Simulation summary

The (11-20) surface of NaTi3W2Fe2Co3As6 (P3m1) (no spin) was studied in r2SCAN meta-GGA, where its E_surf equals 1.89 J/m2.
Within r2SCAN meta-GGA, ZrTa3NbN6 (P6322, #182) is found to have a compression modulus of 288 GPa.
Within r2SCAN+rVV10, HgAuTe5 (R3m, #160) is found to have a formation enthalpy of 0.01 eV per atom.
The (111) facet of Cr2AlB2 (Cmmm, #65) was studied in r2SCAN meta-GGA, where its work function equals 4.73 eV.
In the lab, KCuO2 (Cmcm) shows a volume of 17.39 Å³/atom (diffraction). Within r2SCAN+U, potassium cuprate(III) (I41/amd, #141) is found to have a V/N of 19.4 Å^3/atom.
Within r2SCAN+U+rVV10, the (001) facet of WOF6 (Cm, #8) is found to have an E_surf of 0.09 J/m2.
Within HSE06 hybrid DFT, monoclinic tungsten(IV) oxide (P21/c, #14) (temperature: 300) is found to have a phonon thermal conductivity in the direction of highest conductivity at 300 K from HSE06 Boltzmann transport calculations of 29.72 W/(m K), a mean lattice contribution to the thermal conductivity at 300 K with all elements monoisotopic (Boltzmann equation, HSE06) of 28.09 W/(m K), a 4ph share of the total scattering rate of heat-carrying phonons at 300 K (HSE06 phonon BTE) of 1.7 %, a phonon mean free path at 50% cumulative lattice thermal conductivity at 300 K (BTE, HSE06) of 114.3 nm, a lattice contribution to the a-axis thermal conductivity at 300 K (HSE06 + BTE) of 24.79 W/(m K) and a b-axis lattice thermal conductivity at 300 K (HSE06, phonon BTE) of 29.72 W/(m K).
Ni2RhIr2 (Cmcm, #63) was studied in r2SCAN+rVV10, where its crystal density equals 16.01 g cm⁻³, its energy relative to the most stable decomposition products equals 23 meV per atom, its E_coh equals 6.16 eV per atom and its D(E_F) equals 1.01 per eV per atom.